First-principles data

When GeO2 (P42/mnm) is measured, the optical gap is 5.35 eV (rutile, direct-allowed transition). Within PBEsol+D3(BJ), argutite (germanium dioxide) is found to have a theoretical band gap of 1.6 eV.
As measured, unstrained Sr2TiO4 (I4/mmm) has a band gap of 3.52 eV (powder, 295 K, diffuse reflectance). K2NiF4-type strontium orthotitanate (under +1.2% shear between [110] and [001]) was studied in DD-r2SCANH, where its theoretical band gap equals 4.3 eV.
TiMoSi2C4 (space group P3m1) (at 8 GPa) was studied in DFT-HSE06, where its theoretical band gap equals 0.0 eV.
the sodium tin gallium fluoride NaSnGaF<sub>6</sub> (space group P312, trigonal) was studied in LAK, where its theoretical band gap equals 4.1 eV.
VSi<sub>4</sub>C<sub>5</sub> (space group P3m1, trigonal) was studied in DFT-HSE06, where its theoretical band gap equals 0.0 eV.
Within DFT-HSE06, intermetallic Rh<sub>2</sub>CuIn<sub>3</sub> (space group Cmmm, orthorhombic) is found to have a theoretical band gap of 0.0 eV.
the iridium gallium germanide IrGaGe (space group F-43m, cubic) (with the lattice vectors of CoGaGe) was studied in DFT-HSE06, where its theoretical band gap equals 0.0 eV.
Within PBE0, HgGeF<sub>6</sub> (space group R-3, rhombohedral) is found to have a theoretical band gap of 5.6 eV.